Calculated properties

With PET-OMAD-S (machine-learned potential), we obtain for Ti₂NbIr (Ama2, no. 40) a B0 of 169 GPa. With r2SCAN meta-GGA, we obtain for CsRbLi₂TiSe₄ (P2, no. 3) a theoretical electronic band gap of 2.20 eV. Calculations on CaAgZn₂Al (Imm2, no. 44) with r2SCAN meta-GGA yield a formation energy per atom of -0.24 eV atom⁻¹. With r2SCAN meta-GGA, we obtain for CsHSe (P21/m) a total (electronic + ionic) dielectric constant of 5.9. With DFT (PBEsol), we obtain for Ru₂NiPtO₈ (Immm, no. 71) a volume per atom of 10.2 Å³ per atom. With r2SCAN meta-GGA, we obtain for TiNbCN (I4̄m2, no. 119) a volume per atom of 10.4 Å³ per atom. With MACE-MPA-0 (machine-learned potential), we obtain for YScGa₂N₄ (C2/m, no. 12) (remark: doubtful: the cell is unstable against strain in DFT) a B0 of 128 GPa. Calculations on TiWS2Se2 (Cm) with HSE06 hybrid DFT yield a theoretical electronic band gap of 0.00 eV. With PET-MAD-S 1.6 (machine-learned potential), we obtain for A15 V₃Au ((110) in-plane biaxial strain of +1.6%) (remark: without LO-TO splitting) a top zone-centre optical mode of 241 cm^-1. With DFT (PBEsol), we obtain for Li₂SnGeBr₆ (R3, no. 146) (remark: without LO-TO splitting) a top zone-centre optical mode of 261 cm^-1. With DFT (PBEsol), we obtain for Nb₂Au (I4/mcm, no. 140) (remark: without LO-TO splitting) a top zone-centre optical mode of 265 cm^-1. With DFT (PBEsol), we obtain for BaRhGa3 (I4mm) a lowest ω_opt(Γ) (< 0 if imaginary) of 73.96 cm^-1, an e-ph resistivity at 300 K (I ∥ ab) of 27.88 micro-ohm cm, a phonon resistivity ρph parallel to c at T = 300 K of 54.78 micro-ohm cm, a λ of 0.693 and a mean free path of electrons at 300 K of 4.351 nm. Calculations on Sn₅Ge₄Si₃ (P3m1, no. 156) with PET-MAD-S 1.6 (machine-learned potential) (remark: without LO-TO splitting) yield a top zone-centre optical mode of 372 cm^-1. With r²SCAN+D3(BJ), we obtain for Hf₂ZrPbSe₈ (P3m1, no. 156) a formation energy per atom of -1.19 eV atom⁻¹. Calculations on ordered AlP₀.₄As₀.₆ (R3m, no. 160) with DFT (PBEsol) yield a B0 of 78 GPa. With r2SCAN meta-GGA, we obtain for ordered SrSe₀.₈Te₀.₂ (I4/m, no. 87) a lowest ω_opt(Γ) (< 0 if imaginary) of 66.45 cm^-1, an average κL at 300 K of 6.554 W/mK, a lattice thermal conductivity perpendicular to the c axis at 300 K of 6.352 W/mK, a phonon thermal conductivity along the c-axis at 300 K of 6.958 W/mK and an average κL at 300 K (isotopically pure) of 6.728 W/mK. With PET-OMat-S (machine-learned potential), we obtain for NbZn₃Pt₄ (I4/mmm, no. 139) a formation energy per atom of -0.43 eV atom⁻¹. Calculations on Hf3BN2 (Immm) (-2.25% biaxial strain in the (001) plane, other dimensions held) with DFT (PBEsol) yield a DOS within ~0.2 eV of EF of 0.244 states/eV per atom, a strain energy Es of 24.32 meV/atom and an average in-plane stress (tensile positive) of -15.02 GPa. Calculations on Ti2InB6 (R-3m) with DFT (PBEsol) yield a lowest ω_opt(Γ) (< 0 if imaginary) of 163.2 cm^-1. With DFT (PBEsol), we obtain for AgHfZn₄ (P6/mmm, no. 191) a B0 of 112 GPa. With MACE-MPA-0 (machine-learned potential), we obtain for Tl₂Au₂Se₃S (Amm2, no. 38) ([010] axis strained uniaxially by +1.2%) (remark: without LO-TO splitting) a top zone-centre optical mode of 291 cm^-1. Calculations on Sn₆SiO₈ (F4̄3m, no. 216) (at 10 GPa) with HISS yield a volume per atom of 15.8 Å³ per atom. When Sn6SiO8 (P63mc) at ambient pressure is measured, the volume is 18.77 Å³/atom (diffraction). Calculations on CaPb₃F₈ (Pm3̄m, no. 221) with r2SCAN meta-GGA (remark: doubtful) yield an orientationally averaged effective hole mass (harmonic average) of 2.465 m_0. Calculations on Li₂MgHgN₂ (R3m, no. 160) with WC (remark: doubtful: it includes the strain energy of another functional's geometry) yield a formation energy per atom of -0.19 eV atom⁻¹. Calculations on KGaGeSe₂S₂ (C2, no. 5) with r2SCAN meta-GGA yield a mass per unit volume of 3.438 g/cm^3, an average nearest-neighbor distance of 2.406 Å, a unit-cell parameter a of 9.386 Å, a unit-cell edge length b of 8.559 Å, a c-axis lattice parameter of 6.592 Å and a β (conventional cell) of 132.6 degrees. Calculations on IrAl₄ (R3̄m, no. 166) with PET-OMat-S (machine-learned potential) yield a formation energy per atom of -0.27 eV atom⁻¹. Calculations on NbWAu₈ (Cmmm, no. 65) with r2SCAN meta-GGA (remark: without LO-TO splitting) yield a top zone-centre optical mode of 210 cm^-1. With DFT (PBEsol), we obtain for Hg3Zn2Te5 (I-4m2) (+1.2% uniaxial strain along [001]) a strain energy Es of 0.416 meV/atom and a stress along the uniaxial loading direction (positive for tension) of 0.355 GPa. Calculations on Zr₂Hf₃Ir (R3̄m, no. 166) with r²SCAN+rVV10 yield a DOS within ~0.2 eV of EF of 0.955 states/eV per atom. Calculations on Sr₂Ca₄P₃At₃ (C2/m, no. 12) with TASK (remark: doubtful) yield an average electron effective mass of 0.51 m_0. With r²SCAN+rVV10, we obtain for Bi₄Al₃GaO₁₂ (P1̄, no. 2) an average electron effective mass of 0.48 m_0. Calculations on tin disulfide (Fd3̄m, no. 227) ([001] axis strained uniaxially by -2.4%) with HSE06 hybrid DFT yield a lowest ω_opt(Γ) (< 0 if imaginary) of 62.26 cm^-1.